Calculated properties

HSE06+D3 predicts that C14Cl8S2 [P21/c] has a ρ_calc of 1.941 g/cm^3, a ⟨dNN⟩ of 1.520 Å, a lattice constant a of 12.37 Å, a cell parameter along the b axis of 8.800 Å, a length of lattice vector c of 8.391 Å and a lattice angle β of the conventional cell of 104.9 degrees.
PBEsol predicts that AgCd2GaO4 [Fmm2] has a calculated E_gap of 0.00 eV.
PET-OMat-S (machine-learned potential) gives rhombohedral HgZnSeTe [#160] a lowest q = 0 optical phonon frequency ν_opt (minus sign if imaginary) of 29.03 cm⁻¹.
HSEsol gives orthorhombic TaSe₅ [#63] (-0.5% equibiaxial strain in (100)) a near-Fermi-level density of states (DOS, window half-width ≈ 0.4 eV) of 0.269 states/eV per atom.
PET-OMat-S (machine-learned potential) predicts that cubic RhPtNiGa [#216] (+0.75% equibiaxial strain in (110)) has a mean atomic volume of 13.8 Å3/atom.
rVV10 gives C2H4N4 [P21/c] a calculated min. direct gap of 4.484 eV.
r2SCAN gives hexagonal Ni₇Sn [#187] a mean atomic volume of 11.6 Å3/atom.
PBEsol predicts that tetragonal Fe₆PtPdNi₂ [#99] (-3% equibiaxial strain in (001)) has an out-of-plane strain normal to (001) of 5.995 %.
LAK predicts that orthorhombic CaFeN₃ [#63] has a near-Fermi-level density of states (DOS, window half-width ≈ 0.2 eV) of 0.598 states/eV per atom.
HSE06 predicts that orthorhombic silver aluminum sulfide [#39] (remark: doubtful: it includes the strain energy of another functional's geometry) has a relative energy vs. I4̄2d ordering of 73.21 meV/atom.
LDA predicts that cubic silicon tetrachloride [#217] (at 0.5 GPa) has an average electron effective mass of 3.08 m_e.
HSE06 predicts that rhombohedral MnPtTe [#160] (-1.5% uniaxial deformation along [11̄00], cell otherwise fixed) has a maximum local spin moment of 4.410 μB.
MN12-SX gives orthorhombic PbZn₃SSe₃ [#25] a calculated min. direct gap of 2.112 eV.
PBEsol gives monoclinic Fe₂PdPtTe₈ [#12] (+1% equibiaxial strain in (001)) (remark: doubtful) a smallest first-neighbour distance of tellurium of 2.544 Å.
HISS gives Sc6CSb [R-3] a mean atomic volume of 21.5 Å3/atom.
PET-OMat-S (machine-learned potential) predicts that triclinic CuMnO₂ [#2] (+1% strain applied along the [100] axis) has a mean atomic volume of 12.2 Å3/atom. Experiment gives unstrained CuMnO2 (C2/m) a volume of 11.38 Å³/atom (diffraction).
PBEsol gives Ta3W3Mo2 [Immm] (+2.4% uniaxial strain along [001], other dimensions held) a near-Fermi-level density of states (DOS, window half-width ≈ 0.2 eV) of 0.490 states/eV per atom, a total energy per atom referenced to zero strain of 11.88 meV/atom and a σ_uniaxial (tensile > 0) of 9.474 GPa.
HISS gives TiMoPt4Ag2 [P-4m2] (on the lattice of TiMoCo4Ag2) a calculated E_gap of 0.00 eV.
vdW-DF-cx gives rhombohedral Ge₇Si₄C₃ [#160] (+1.6% equibiaxial strain in (0001)) a near-Fermi-level density of states (DOS, window half-width ≈ 0.4 eV) of 0.079 states/eV per atom.
HSE03 gives orthorhombic strontium zirconium selenide [#62] a calculated E_gap of 0.70 eV.
r2SCAN+D3(BJ) gives orthorhombic C₂N₂Te₃ [#62] a VRH shear modulus G of 6.67 GPa, a Young's modulus (Voigt–Reuss–Hill average) of 16.84 GPa and a VRH Poisson's ratio of 0.262.
MS0 gives monoclinic Mg₂MnIBr₅ [#8] (antiferromagnetic order between adjacent (001) planes) a maximum local spin moment of 4.528 μB.
r2SCAN gives orthorhombic CuCoSnSe₄ [#74] (+2% equibiaxial strain in (001)) a mean atomic volume of 21.3 Å3/atom.
PBEsol+D3(BJ) gives tetragonal AgAlSiS₄ [#82] an average electron effective mass of 0.29 m_e.
HSE06 predicts that Co2S3 [R-3c] (remark: doubtful) has a calculated E_gap of 0.61 eV.
PBEsol+U gives monoclinic LiCrS₂ [#12] (at 1.5 GPa) a maximum local spin moment of 2.793 μB. When LiCrS2 (phase not stated) at ambient pressure is measured, the ordered moment is 2.26 μB (for Cr, 4.2 K).
r2SCAN predicts that tetragonal Pb₂CdSSe₂ [#107] (+1.6% equibiaxial strain in (001)) has an out-of-plane strain normal to (001) of -0.615 %.
GW (G0W0@r2SCAN) gives ScSb3S3Te3 [Pm] a calculated min. direct gap of 0.973 eV.
r2SCAN predicts that cubic Ca₂RuBiO₆ [#225] has a mean atomic volume of 14.4 Å3/atom.
GW (G0W0@HSE06) gives orthorhombic ordered PbSe₀.₅Te₀.₅ [#31] a calculated E_gap of 0.99 eV. Experiment gives PbSe0.5Te0.5 (alloy, Fm-3m) a band gap of 0.3 eV (300 K, optical gap).
PET-OMAD-S (machine-learned potential) predicts that In5As2Sb3 [R-3m] has a mean atomic volume of 25.4 Å3/atom.
MACE-MPA-0 (machine-learned potential) gives trigonal NbTi₂SiC₄ [#156] a lowest q = 0 optical phonon frequency ν_opt (minus sign if imaginary) of 79.78 cm⁻¹.